DFT results

| crystal | symmetry | case | theory | result | experimental value |
|---|---|---|---|---|---|
| Si2N2O | Imm2 | - | PBE | volume 12.3 Å³/atom | Si2N2O (Cmc21): volume = 11.76 Å³/atom (diffraction) |
| trigonal Sn3CuAu2 | P-3m1 | ε_[1-100] = -1%, uniaxial | r2SCAN | density of states within about 0.4 eV of the Fermi level 0.323 states/eV per atom | - |
| Ba3TaTi2O9 | Cmmm | +0.5% uniaxial strain along [001] | PBEsol | density of states within about 0.4 eV of the Fermi level 0.190 states/eV per atom; energy relative to the unstrained cell 0.281 meV/atom; uniaxial stress, positive in tension 1.403 GPa | - |
| orthorhombic Bi6Cd8NaCs | Pmmm | (001) plane strained biaxially by +0.75% | PET-OMat-S (machine-learned potential) | volume 33.9 Å³/atom | - |
| trigonal Ge2SbAsTe5 | P3m1 | (0001)-plane biaxial strain: +1.5%, cell clamped out of plane | HSE06@PBE | theoretical band gap 0.44 eV | - |
| Ti2HfSe6 | - | 2D sheet, at the lattice parameters of HfZr2Se6 | HSE06 | electron affinity 4.98 eV | - |
| W2S3Se | P3m1 | - | r2SCAN+rVV10 | theoretical band gap 1.04 eV | - |
| LuTaO4 | I-4m2 | - | MACE-MPA-0 (machine-learned potential) | shear modulus (Hill average) 48.63 GPa; Young's modulus (Hill average) 133.2 GPa; elastic constant C11 327.1 GPa; elastic constant C12 96.85 GPa; elastic constant C13 124.4 GPa; elastic constant C33 207.2 GPa | - |